First-principles data

According to DFT (PBEsol), Bi (P4/nmm) has a lattice parameter along the a axis of 4.543 Å, a c-axis lattice parameter of 3.224 Å, a mass density of 10.43 g/cm³, an average distance from each atom to its closest neighbor of 3.224 Å, a minimum distance from Bi to its nearest neighbors of 3.224 Å and a longest center-to-vertex distance in the Bi coordination polyhedron of 3.224 Å. In experiments on Bi (R-3m), the density is 9750 kg/m³ (at STP).
At the MS2 level, orthorhombic MgSiN2 (Pna21) shows a calculated energy band gap of 4.46 eV. In the lab, it shows a band gap of 5.6 eV (X-ray emission and absorption).
According to vdW-DF, MgCdGe2O6 (R3) has a hole eff. mass (directional harmonic avg.) of 2.408 m0.
According to DFT (PBE), gray tin (Sn) has an isotropic Poisson ratio (VRH) of 0.262, a Vickers hardness (empirical model) of 3.061 GPa, a longitudinal sound velocity vl (polycrystalline) of 3.424 km/s, a transverse acoustic velocity vT in polycrystalline form of 1.946 km/s and a Debye characteristic temperature from elastic data of 193.6 K. Experimentally, Sn (Fd-3m) has a Debye temperature of 210 K (gray, calorimetric, low-temperature limit). Experimentally, Sn (I41/amd) has a Poisson's ratio of 0.36, a Vickers hardness of 7 kgf/mm² (microhardness), a longitudinal speed of sound of 3380 m/s (293 K) and a transverse speed of sound of 1.67 km/s (298 K).
At the r2SCAN meta-GGA level, the titanium vanadium germanide Ti3V2Ge3 (P63/mcm) (+0.8% uniaxial strain along [0001]) shows an average strain perpendicular to the loading direction of -0.083 %.
At the HSE06@PBE level, the lithium hafnium tungsten oxide Li2HfWO6 (R3) shows a calculated energy band gap of 4.87 eV.
According to SevenNet-l3i5 (machine-learned potential), Cl1 Mg1 P1 V1 (P4/mmm) (-0.75% biaxial strain in the (001) plane) (remark: doubtful: it relaxed to a cell whose proportions differ from the given one's by over 8%) has an E_strain of 0.796 meV/atom and an average in-plane stress (tensile positive) of -0.908 GPa.
At the DFT (PBE) level, the copper oxide CuO2 (Cmcm) shows a V/N of 9.7 Å3/atom. In experiments on CuO2 (Fmmm), the volume is 18.93 Å³/atom (diffraction).